r²SCAN run on orthorhombic NbMoB (space group Cmcm) finished: volume = 13 Å³/atom
r²SCAN run on orthorhombic Mo16FeNi31 (space group Fmm2), spin polarisation off finished: volume = 12 Å³/atom
PBE0 run on RbClF (space group I4/mmm) finished: volume = 26 Å³/atom
r²SCAN+U run on cubic Ca2Fe2O7 (space group Fd-3m) finished: volume = 11 Å³/atom
r²SCAN+rVV10 run on monoclinic Cs4TlBi3 (space group P21/c) finished: volume = 45 Å³/atom
r²SCAN run on hexagonal Ti3Nb2Ga3 (space group P63/mcm) finished: volume = 17 Å³/atom
r²SCAN run on rhombohedral Co12Ga3Ge (space group R-3m) finished: volume = 11 Å³/atom
r²SCAN+rVV10 run on tetragonal SrCu4Zn8 (space group I4/mmm) finished: volume = 15 Å³/atom
r²SCAN run on MnTh4O4Se5 (space group I4/mmm) finished: volume = 20 Å³/atom
r²SCAN run on orthorhombic TaZnAl (space group Amm2) finished: volume = 15 Å³/atom
r²SCAN+rVV10 run on LiBaSb (space group P63/mmc) finished: volume = 32 Å³/atom [observed: volume = 31.22 Å³/atom (293 K, diffraction)]
r²SCANh run on rhombohedral Zr8PoO8Se7 (space group R3) finished: volume = 17 Å³/atom
HSE run on tetragonal Ag2AlBSe4 (space group I-4) finished: volume = 22 Å³/atom
r²SCAN run on Tb2Pt9Ge3 (space group C2/c) finished: volume = 17 Å³/atom
r²SCAN run on Na2Cr2O7 (space group P-1) finished: volume = 14 Å³/atom [observed: volume = 14.51 Å³/atom (diffraction)]
optB86b-vdW run on monoclinic Al16SbAs15S48 (space group Cm) finished: volume = 22 Å³/atom